First-principles data

crystal & space group & case & functional & result & experimental value \\
\hline
ordered CdSe$_{0.5}$Te$_{0.5}$ & P3m1, trigonal & antimony incorporated on the tellurium sublattice, on 1 of 9 sublattice sites & LDA & a-axis lattice constant 4.355 Å; lattice constant c 7.216 Å; avg. dopant–NN distance (4 neighbors) 2.688 Å; ΔV$_{atom}$/V$_{atom}$ -0.297 % & - \\
ordered Ta$_{1.5}$Nb$_{0.5}$C & P2/m, monoclinic & boron incorporated on the carbon sublattice (site 2 of 4), 12.5% B substitution & r2SCAN & a-axis lattice constant 5.409 Å; cell parameter along the b axis 3.125 Å; lattice constant c 9.940 Å; avg. dopant–NN distance (6 neighbors) 2.219 Å; ΔV$_{atom}$/V$_{atom}$ 0.704 % & - \\
calcite-type AlBO$_3$ & - & tin incorporated on the aluminum sublattice, on 1 of 8 sublattice sites & r2SCAN & a-axis lattice constant 4.524 Å; lattice constant c 14.13 Å; avg. dopant–NN distance (6 neighbors) 2.186 Å; ΔV$_{atom}$/V$_{atom}$ 5.518 % & - \\
Y$_2$BiO$_2$ & I4/mmm, tetragonal & - & PBE & a-axis lattice constant 3.888 Å; lattice constant c 13.58 Å & a = 3.873, c = 13.25 Å (ThCr2Si2 type, polycrystal, as-synthesized sample A, powder XRD Rietveld) \\
TaMoS$_2$Se$_2$ & P3m1, trigonal & iodine incorporated on the sulfur sublattice (next to 3 Ta), on 1 of 8 sublattice sites & PBE+D3(BJ) & a-axis lattice constant 3.309 Å; lattice constant c 12.62 Å; avg. dopant–NN distance (3 neighbors) 2.815 Å; ΔV$_{atom}$/V$_{atom}$ 3.327 % & - \\
Y$_2$AlPbSi$_2$ & P$\bar{1}$, triclinic & - & PBEsol & a-axis lattice constant 4.174 Å; cell parameter along the b axis 5.481 Å; lattice constant c 6.063 Å; mass per unit volume 6.074 g/cm³; mean nearest-neighbor separation 2.782 Å; Pb–neighbour distance averaged over the 12 closest atoms 3.145 Å & - \\
Ti$_2$Rh & I4/mcm, tetragonal & - & r2SCAN & a-axis lattice constant 6.038 Å; lattice constant c 5.440 Å & - \\
KCu$_3$O$_2$ & R$\bar{3}$m, rhombohedral & - & PBEsol & a-axis lattice constant 6.146 Å; lattice constant c 9.002 Å & - \\
ordered HfTa$_{0.5}$Nb$_{0.5}$N$_2$ & P3m1, trigonal & - & PBE & a-axis lattice constant 3.060 Å; lattice constant c 11.03 Å & - \\
Cd4SnSiO8 & F-43m & Al substituting for Cd, 25% Al & PBE & a-axis lattice constant 8.945 Å; avg. dopant–NN distance (6 neighbors) 2.058 Å; ΔV$_{atom}$/V$_{atom}$ -5.335 % & - \\
Si3C & P-4m2 & Ga substituting for Si (next to 4 Si), under +1.2% of biaxial strain in the (001) plane, 1 in 24 & PBEsol & a-axis lattice constant 3.454 Å; lattice constant c 5.006 Å; avg. dopant–NN distance (4 neighbors) 2.333 Å; ΔV$_{atom}$/V$_{atom}$ 0.893 % & - \\
ordered GaSe$_{0.5}$S$_{0.5}$ & P$\bar{6}$m2, hexagonal & germanium incorporated on the gallium sublattice (next to 1 Ga and 3 S), on 1 of 16 sublattice sites & PBE+D3(BJ) & a-axis lattice constant 3.713 Å; lattice constant c 15.64 Å; avg. dopant–NN distance (4 neighbors) 2.474 Å; ΔV$_{atom}$/V$_{atom}$ 0.696 % & - \\
half-Heusler NbCoSb & F$\bar{4}$3m, cubic & gallium incorporated on the antimony sublattice, on 1 of 8 sublattice sites & PBEsol & a-axis lattice constant 5.869 Å; avg. dopant–NN distance (4 neighbors) 2.510 Å; ΔV$_{atom}$/V$_{atom}$ -1.513 % & - \\
HgTe & F-43m & - & PBEsol & a-axis lattice constant 6.507 Å; mass per unit volume 7.912 g/cm³; mean nearest-neighbor separation 2.818 Å; shortest interatomic distance 2.818 Å & a = 6.453 Å (zincblende, 300 K), density 8.0855 g/cm³ (sphalerite, 298 K, X-ray density) \\
NbVO$_5$ & Cm, monoclinic & - & r2SCAN & a-axis lattice constant 12.28 Å; cell parameter along the b axis 3.703 Å; lattice constant c 4.037 Å & - \\
NbWTe4 & Cm & I incorporated on the Te sublattice (I_{Te}) (site 2 of 4), 1 in 24 & PBE+D3(BJ) & a-axis lattice constant 13.54 Å; cell parameter along the b axis 3.586 Å; lattice constant c 6.201 Å; avg. dopant–NN distance (3 neighbors) 2.768 Å; ΔV$_{atom}$/V$_{atom}$ 0.287 % & - \\
chalcopyrite ZnGeP2 & I-42d & As substituting for P, 1 in 16 & PBEsol & a-axis lattice constant 5.446 Å; lattice constant c 10.72 Å; avg. dopant–NN distance (4 neighbors) 2.416 Å; ΔV$_{atom}$/V$_{atom}$ 0.777 % & - \\
Si5C4Ge & I-4 & - & PBE & a-axis lattice constant 7.272 Å; lattice constant c 4.625 Å; mass per unit volume 3.546 g/cm³; mean nearest-neighbor separation 1.960 Å; Si–neighbour distance averaged over the 3 closest atoms 1.939 Å & - \\
SnMg$_{2}$PCl$_{3}$ & No. 123 & $\mathrm{Si_{P}}$, 1 out of 4 & LDA & a-axis lattice constant 5.356 Å; lattice constant c 5.392 Å; avg. dopant–NN distance (6 neighbors) 2.677 Å; ΔV$_{atom}$/V$_{atom}$ 0.619 % & - \\
Cd$_2$SnSSe$_2$ & P3m1, trigonal & gallium incorporated on the cadmium sublattice (next to 6 Se), 25% Ga substitution & r2SCAN & a-axis lattice constant 4.020 Å; lattice constant c 9.887 Å; avg. dopant–NN distance (6 neighbors) 2.794 Å; ΔV$_{atom}$/V$_{atom}$ -1.698 % & - \\
orthorhombic ZnGeN$_2$ & Pna2$_1$, orthorhombic & - & LDA & a-axis lattice constant 5.405 Å; cell parameter along the b axis 6.351 Å; lattice constant c 5.148 Å; mass per unit volume 6.240 g/cm³; mean nearest-neighbor separation 1.885 Å; Ge–neighbour distance averaged over the 4 closest atoms 1.853 Å & a = 5.467, b = 6.446, c = 5.191 Å (powder XRD, on the paper's own axes) \\
Ag$_{16}$Br$_4$SI$_{11}$ & P3m1, trigonal & - & PBEsol & a-axis lattice constant 8.910 Å; lattice constant c 14.63 Å & - \\
Na$_4$Pd$_3$AuPb$_4$ & C222, orthorhombic & - & PBEsol & a-axis lattice constant 9.222 Å; cell parameter along the b axis 10.33 Å; lattice constant c 5.637 Å & - \\
AgCuHgI$_4$ & P222, orthorhombic & gallium incorporated on the mercury sublattice, on 1 of 4 sublattice sites & PBE & a-axis lattice constant 6.261 Å; cell parameter along the b axis 6.423 Å; lattice constant c 6.503 Å; avg. dopant–NN distance (4 neighbors) 2.845 Å; ΔV$_{atom}$/V$_{atom}$ -0.014 % & - \\
TaWS$_4$ & P$\bar{6}$m2, hexagonal & bromine incorporated on the sulfur sublattice (next to 3 Ta), on 1 of 16 sublattice sites & PBE+D3(BJ) & a-axis lattice constant 3.231 Å; lattice constant c 12.17 Å; avg. dopant–NN distance (3 neighbors) 2.656 Å; ΔV$_{atom}$/V$_{atom}$ 1.418 % & - \\
GeSi$_5$ & I$\bar{4}$m2, tetragonal & - & PBE & a-axis lattice constant 3.904 Å; lattice constant c 16.55 Å & - \\
VS$_2$ & P$\bar{3}$m1, trigonal & - & PBE+D3(BJ) & a-axis lattice constant 3.138 Å; lattice constant c 5.610 Å; mass per unit volume 3.993 g/cm³; mean nearest-neighbor separation 2.331 Å; avg. interlayer spacing 5.610 Å & a = 3.231, c = 5.709 Å (powder, 5 K, synchrotron X-ray diffraction) \\
C15 ScIr$_2$ & Fd$\bar{3}$m, cubic & titanium incorporated on the scandium sublattice, on 1 of 8 sublattice sites & PBEsol & a-axis lattice constant 7.314 Å; avg. dopant–NN distance (16 neighbors) 3.038 Å; ΔV$_{atom}$/V$_{atom}$ -0.622 % & - \\
MoSeTe & P-3m1 & Bi substituting for Se, 1 in 8 & PBE+D3(BJ) & a-axis lattice constant 3.398 Å; lattice constant c 13.29 Å; avg. dopant–NN distance (3 neighbors) 2.836 Å; ΔV$_{atom}$/V$_{atom}$ 1.206 % & - \\
Fe$_3$Co & P4/mmm, tetragonal & palladium incorporated on the cobalt sublattice, 25% Pd substitution & PBE & a-axis lattice constant 4.087 Å; lattice constant c 2.862 Å; avg. dopant–NN distance (8 neighbors) 2.565 Å; ΔV$_{atom}$/V$_{atom}$ 3.294 % & - \\
Ta$_2$PdS$_6$ & C2/m, monoclinic & - & PBE+D3(BJ) & a-axis lattice constant 11.59 Å; cell parameter along the b axis 3.245 Å; lattice constant c 9.840 Å & a = 11.787, b = 3.272, c = 9.971 Å (diffraction, on the paper's own axes) \\
HfSnS4 & P3m1 & - & r2SCAN+D3(BJ) & a-axis lattice constant 3.639 Å; lattice constant c 11.89 Å & - \\